Computed values

Formula, Space group, Case, Method, Volume [Å³ per atom], experiment
ordered MgSb0.5As1.5, "Cmc21, No. 36", at 1.5 GPa, GGA-PBEsol, 27, -
TaS2, "Fmm2, No. 42", -, r2SCAN+D3(BJ)-ATM, 20, TaS2 (P63/mmc): volume = 19.18 Å³/atom (diffraction)
Rb2K2CdBi2, R-3m, -1% biaxial strain in the (10-10) plane, GGA-PBEsol, 47, -
Pd2GeO6, "C2/m, No. 12", -, rev-vdW-DF2, 12, -
Ta2TiMoSi4, Pmm2, -0.5% uniaxial strain along [010], GGA-PBEsol, 15, -
TlKS, "Pnma, No. 62", -, SCAN, 30, -
Hf4C2AsS, "P-6m2, No. 187", -, revTPSS, 15, -
Cd4Hg2SeSTe4, "C222, No. 21", +0.5% biaxial strain in the (001) plane, HSE, 33, -
UPt2Sn, "P63/mmc, No. 194", +0.8% biaxial strain in the (0001) plane, GGA-PBEsol, 21, -
LaLuAl2O6, "P4/mmm, No. 123", at 6 GPa, r²SCAN, 10, -
Cu3Ag3Sn2Bi2, Pm, -, HSE, 20, -
HfAuF6, Fm-3m, -, GGA-PBEsol, 19, -
ordered AlAs0.8P0.2, "I-4, No. 82", -, GFN1-xTB (tight binding), 22, -
HgAl2Te4, "P-42m, No. 111", -, PET-OMAD-S (machine-learned potential), 32, -
BAsH5Br, "Cmc21, No. 36", -, HSE06+D3, 15, -
Rh3IrAl4, "P4/mmm, No. 123", at 2.5 GPa, vdW-DF-C09, 13, -
Li2HgSiSSe3, P1, P1 order with 67% unlike pairs, PET-OMat-S (machine-learned potential), 24, -
Cu2HgSnSTe3, "Cm, No. 8", +1% uniaxial strain along [010], GGA-PBEsol, 27, -
Pt5Ga3, "Pbam, No. 55", -3% uniaxial strain along [001], r²SCAN, 15, unstrained Pt5Ga3 (Cmmm): volume = 14.74 Å³/atom (diffraction)
PtNiGe2, "Pm, No. 6", +2.4% biaxial strain in the (100) plane, r²SCAN, 15, -
Sn2GeZnSe4, "Pm, No. 6", -, rVV10, 27, -
Zr5Te4, "I4/m, No. 87", -1.6% biaxial strain in the (001) plane, r²SCAN, 25, "unstrained Zr5Te4 (I4/m): volume = 24.74 Å³/atom (293 K, diffraction)"
HfTiC, "P4/nmm, No. 129", -, GGA-PBEsol, 13, -
CdTiO3, Pnma, +1.6% uniaxial strain along [001], r²SCAN, 11, unstrained CdTiO3 (Pna21): volume = 11.03 Å³/atom (diffraction)